Compound	Space group	Theory	Result	experiment
α-gallium germanium telluride	-	r²SCAN+rVV10	average sound velocity vm 2.06 km s⁻¹; highest acoustic velocity v_max over all propagation directions 4.35 km s⁻¹; lowest elastic wave velocity along any direction 1.44 km s⁻¹; longitudinal acoustic impedance of the polycrystalline aggregate 18.0 MRayl; Cahill–Watson–Pohl κL,min at T = 300 K 0.43 W/(m K)	-
monoclinic Sr₃GeS₄	Cm	HSE06	calculated energy gap 2.69 eV	-
N-phase sodium niobate	-	r²SCAN+rVV10	density ρ 4.60 g/cc; decomposition energy (negative if stable) -51 meV atom⁻¹; cohesive energy Ec 6.07 eV per atom	NaNbO3 (orthorhombic, Pbcm): density = 4.55 g/cm³
CaNi2As2	I4/mmm	r2SCAN	ratio of the second-largest to the largest principal plasma energy 0.76; average interband ε2 from 800 to 2500 nm 17.6; ⟨σ_abs⟩/V over the 700–1350 nm band for a small sphere in H₂O 8.4 μm² per μm³; ⟨σ_abs⟩/V over the 400–700 nm band for a small sphere in H₂O 23.5 μm² per μm³	-
tetragonal ThRuSi₃ (thorium ruthenium silicide)	I4mm	r2SCAN	ΔEf -0.75 eV per atom	-
tetragonal Li₂BaTe₂ (lithium barium telluride)	I4/mmm	r2SCAN	ΔEf -1.53 eV per atom	-
Sc2OsIr	Fm-3m	r2SCAN	calculated energy gap 0.00 eV	-
Tl2IF	R-3m	r²SCAN+rVV10	density ρ 7.85 g/cc; cohesive energy Ec 3.00 eV per atom	-
monoclinic bismuth niobate	P2/c	a calculation of effective masses (r²SCAN on HSE06's structure, without spin-orbit coupling)	⟨mh*⟩ 0.89 m_0; electron density-of-states effective mass 2.811 m_0; smallest principal value of the conduction-band effective mass tensor 0.717 m_0; m*e along the heaviest axis 3.476 m_0; vertical energy gap from the conduction band edge to the next band up 0.75 eV; DOS effective mass md* for holes 1.106 m_0	-
orthorhombic Na₂CuP (sodium copper phosphide)	Cmcm	r²SCAN+rVV10, averaged at 300 K	⟨mh*⟩ 0.72 m_0	-
monoclinic SrCaI₂Br₂	C2/m	the Bethe-Salpeter equation (on r²SCAN's bands)	total oscillator strength of the lowest bright exciton 0.36 per nm³; E(S1) − E(T1) 160.3 meV; first bright exciton's oscillator strength in its most strongly absorbed polarisation 1.1 per nm³; S1 exciton binding energy (BSE) 0.938 eV; energy of the first bright exciton relative to the lowest singlet exciton 0.000 meV	-
orthorhombic Rb₂Ag₂SeS	Amm2	a fit to the RPA's screening (on r²SCAN's bands)	reciprocal screening length 1.20 Å⁻¹	-
rhombohedral HfNb₄SnC₄ (hafnium niobium tin carbide)	R3m	r2SCAN	ΔEf -0.69 eV per atom	-
hexagonal Nb₃V₂Ga₃H (niobium vanadium gallium hydride)	P6₃/mcm	r2SCAN	atomic volume 14.1 Å³ per atom	-
cubic Na-Lu-Sn compound NaLuSn	F4̄3m	r2SCAN	density ρ 5.74 g/cc; decomposition energy (negative if stable) 179 meV atom⁻¹; cohesive energy Ec 3.22 eV per atom	-
TiPd3Cd2H	P4/mmm	r2SCAN	atomic volume 14.4 Å³ per atom	-
rhombohedral Rh₄As₃Te₅	R3	r2SCAN	density ρ 8.53 g/cc; decomposition energy (negative if stable) 36 meV atom⁻¹; cohesive energy Ec 3.98 eV per atom; total DOS at the Fermi energy 0.44 per eV per atom	-
orthorhombic La-Lu compound La₄Lu	Immm	r2SCAN	density ρ 6.85 g/cc; cohesive energy Ec 3.98 eV per atom; total DOS at the Fermi energy 1.46 per eV per atom	-
hexagonal YRh₃B₂ (yttrium rhodium boride)	P6/mmm	r²SCAN with the coupling to phonons	Sommerfeld constant γ from r2SCAN 8.92 mJ/(mol K²)	-
tetragonal Ta₅Ge₃ (tantalum germanide)	I4/mcm	r2SCAN	ΔEf -0.40 eV per atom	-
orthorhombic Ba-Au compound Ba₂Au	Pnma	r2SCAN	integrated solar absorptance A_sol of an optically flat surface 44 %; plasmonic quality factor −ε1/ε2 at 633 nm 0.72; reflectance R at λ = 633 nm 58 %; visible light transmittance of a film 10 nm thick 50 %	-
tetragonal RaAgO₂ (radium silver oxide)	P4/mmm	r²SCAN+rVV10	ΔEf -1.56 eV per atom	-
monoclinic silver oxalate	P2₁/c	r²SCAN+D4	atomic volume 11.8 Å³ per atom	volume = 12.44 Å³/atom (300 K, diffraction)
β-tin monosulfide	-	r2SCAN	electron density-of-states effective mass 0.38 m_0; smallest principal value of the conduction-band effective mass tensor 0.08 m_0; m*e along the heaviest axis 1.01 m_0; vertical energy gap from the conduction band edge to the next band up 3.41 eV; DOS effective mass md* for holes 0.24 m_0; lowest hole effective mass in any crystal direction 0.05 m_0	SnS (Pnma): electron mass = 0.45 m_e (density-of-states, approximate); SnS (orthorhombic, Pnma): hole mass = 0.95 m_e (density-of-states)